## SrZnPtO4 in P2/m
hybrid DFT (HSE06) results
bulk modulus: 115 GPa

## MnFe2Co3 in P4/mmm, ε_biax = +2.4% in the (110) plane
DFT-PBEsol results
remark: without LO-TO splitting
highest zone-center phonon: 288 cm-1

## ScZrNi4Ga2 in P-6m2
r²SCAN+rVV10 results
volume: 14 Å³/atom

## Ge3Si7 in Imm2, [010] axis strained uniaxially by -0.5%
hybrid DFT (HSE06) results
computed smallest direct gap: 0.988 eV
energy relative to the unstrained cell: 0.271 meV/atom
uniaxial stress, positive in tension: -0.836 GPa

## MgSbO2F in P21/m
vdW-DF results
computed band gap: 3.5 eV

## ZrSc2Pt3Pd3In3 in Imm2, ε_biax = +2% in the (100) plane
DFT-PBEsol results
density of states within about 0.4 eV of the Fermi level: 0.524 states/eV per atom
energy relative to the unstrained cell: 9.311 meV/atom
mean in-plane stress, positive in tension: 4.129 GPa

## PtIr2Cu3 in P-6m2
DFT (r2SCAN) results
density: 15.98 g/cm³
mean distance to the nearest neighbour: 2.642 Å
lattice constant a: 2.674 Å
lattice constant c: 12.93 Å
mean distance from the Ir site to its 12 nearest neighbours: 2.656 Å

## In2Te2BrI in Cm
DFT (LDA) results
computed smallest direct gap: 1.117 eV

## RbScO2 in P6_3/mmc, [1-100] axis strained uniaxially by +1%
DFT (r2SCAN) results
mean transverse strain: -0.202 %

## Pb4Se3Te in Imm2
GW (G0W0 from HSE06) results
computed smallest direct gap: 1.582 eV

## MgZrGa2 in P4/mmm
DFT (r2SCAN) results
elastic Debye temperature: 416.4 K

## CuAgB2Se4 in P-1
GAM results
remark: doubtful: the cell and its end members may not have kept one structure
energy of mixing from CuBSe2 and AgBSe2 in the C2/m structure: -14.77 meV/atom

## CdSiS3 in R-3, constrained to the ZnSiS3 lattice
PET-OMat-S+D3(BJ) (machine-learned potential) results
lowest optical phonon at the zone centre (negative if imaginary): 56.81 cm⁻¹

## MgZnSeS in Pna2_1
revPBE0 results
computed band gap: 4.2 eV

## Sc2HfN in Immm, ε_biax = +1.2% in the (001) plane
DFT (LDA) results
computed band gap: 0.0 eV

## ZrTiAu in I4mm, on the lattice of ZrTiPd
DFT-PBEsol results
resistivity times mean free path, ρλ (along c): 18.46 10⁻¹⁶ Ω m²

## scheelite-type YVO4, ε_biax = -2% in the (100) plane
DFT-PBEsol results
remark: without LO-TO splitting
highest zone-center phonon: 849 cm-1
expt.: unstrained YVO4 (I41/a): highest zone-centre phonon 829.4 cm⁻¹ (Raman scattering)

## HfSnPt2Se8 in P2/m, +2.4% uniaxial deformation along [100], cell otherwise fixed
r²SCAN+D3(BJ) results
lowest optical phonon at the zone centre (negative if imaginary): -54.09 cm⁻¹

## GaAl3P3Sb in Cm
GFN1-xTB (tight binding) results
volume: 22 Å³/atom

## Y2GeMoO8 in I-4
PBEsol+U results
computed band gap: 2.5 eV

## Sn2SiGe2 in R3m, pressure: 8 GPa
HISS results
density of states within about 0.2 eV of the Fermi level: 0.069 states/eV per atom

## Sc2ZrMg in Pmm2
DFT (r2SCAN) results
volume: 24 Å³/atom

## Ba2Sc2Ag2SeS5 in Cm
r²SCAN+SOC results
remark: doubtful: it includes the strain energy of another functional's geometry
formation energy: -1.8 eV/atom

## ZnScInSSe3 in P1
SevenNet-l3i5 (machine-learned potential) results
volume: 28 Å³/atom